First-principles data

LDA run on AlCl3, sheet finished: electron affinity = 2.54 eV
r²SCAN run on Ni2PAs (11-20) surface (#187), 5.2 Å thick film finished: near-Fermi-level density of states (DOS, window half-width ≈ 0.2 eV) = 0.607 states/eV per atom
PBEsol run on wurtzite MgTe (11-20) surface (#186), 13.7 Å thick film finished: valence band maximum below the vacuum level = 5.91 eV
rVV10 run on W3ZrTe8 (#6) finished: cell volume per atom = 27.4 Å³/atom
PBEsol run on rock-salt CsCl (110) surface (#225), 12.5 Å thick film (remark: doubtful: it includes the strain energy of another functional's geometry) finished: surface formation energy = 0.20 J/m2
PET-MAD-S 1.6 (machine-learned potential) run on HfNbV4 (R-3m) finished: isotropic shear modulus μ (Hill approximation) = 48.70 GPa, Young's modulus (Voigt–Reuss–Hill average) = 129.6 GPa, elastic constant C11 = 189.3 GPa, elastic constant C12 = 90.01 GPa, elastic constant C13 = 101.2 GPa, elastic constant C33 = 187.3 GPa
PBEsol run on chalcopyrite MgSiN2 (I-42d), (110) surface, 8.1 Å film finished: average nearest-neighbor distance ⟨d_NN⟩ = 1.792 angstrom, film thickness measured between the outermost atomic centers = 6.916 angstrom, minimum nearest-neighbour distance = 1.641 angstrom
PBE run on ZrHfCN (11-20) surface (#160), 9.8 Å thick film finished: surface formation energy = 3.07 J/m2
PBEsol run on Al5BN6 (R3) finished: lattice constant a = 5.244 angstrom, c = 14.52 angstrom
PBE run on GeSi3 (11-20) surface (#160), slab thickness 11.6 Å, H-passivated finished: valence band maximum below the vacuum level = 4.55 eV
PBE run on Al2CuAg (#10), biaxially strained by +2.4% in the ordered crystal's own (001) plane finished: lattice constant a = 4.741 angstrom, cell parameter along the b axis = 2.969 angstrom, c = 4.840 angstrom
LDA run on rock-salt TiN (#225) finished: near-Fermi-level density of states (DOS, window half-width ≈ 0.4 eV) = 0.395 states/eV per atom
HSEsol run on InScYN3 (#107), neutral Sc vacancy, 30-atom host supercell (remark: doubtful: the moment doesn't fit the electron count, so bands are partly filled on this k-mesh) finished: calculated largest spacing between adjacent energy levels near the Fermi level = 1.716 eV, calculated ε(lowest unoccupied) − ε(highest occupied) = 0.000 eV, cell spin magnetic moment = 2.5 Bohr magnetons, largest single-site spin moment (m_max) = 0.541 Bohr magnetons
LDA run on PbSi2N4 (#160) (remark: doubtful: it includes the strain energy of another functional's geometry) finished: enthalpy of formation = -0.59 eV per atom
PBE run on InGaN2 (P3m1), (11-20) surface, 8.5 Å film finished: electron affinity = 4.71 eV
r²SCAN run on Au2P3 (#12) finished: cell volume per atom = 19.2 Å³/atom; vs expt.: volume = 18.77 Å³/atom (diffraction)
PBEsol run on AlGa3InP5 (11-20) surface (#160), 5.9 Å thick film finished: valence band maximum below the vacuum level = 5.43 eV
PBE run on rock-salt HfN (001) surface (#225), 11.3 Å thick film finished: surface formation energy = 1.46 J/m2
PBEsol run on Ga5P2As3 (#8), neutral P vacancy, 30-atom cell, μ_i = μ_i(pure element) (remark: doubtful: it relaxed to a cell whose proportions differ from the given one's by over 8%) finished: ΔE_f = 3.27 eV
PBE run on HfTa2NbC4 (I4/mmm) finished: near-Fermi-level density of states (DOS, window half-width ≈ 0.4 eV) = 0.283 states/eV per atom
r2SCAN+D3(BJ) run on VMoS4 (#187), neutral S vacancy (next to 3 V), 24-atom cell, μ_i = μ_i(pure element) (remark: doubtful: it includes the strain energy of another functional's geometry) finished: ΔE_f = 2.21 eV
PBEsol run on Al3CuRu (#107) (remark: doubtful) finished: near-Fermi-level density of states (DOS, window half-width ≈ 0.4 eV) = 0.296 states/eV per atom
PBEsol run on La4N3H3 (100) surface (#10), 18.0 Å thick film finished: calculated E_g (direct) = 1.460 eV
PBE+D3 run on carobbiite (KF), (001) surface, 10.8 Å thick film finished: surface formation energy = 0.33 J/m2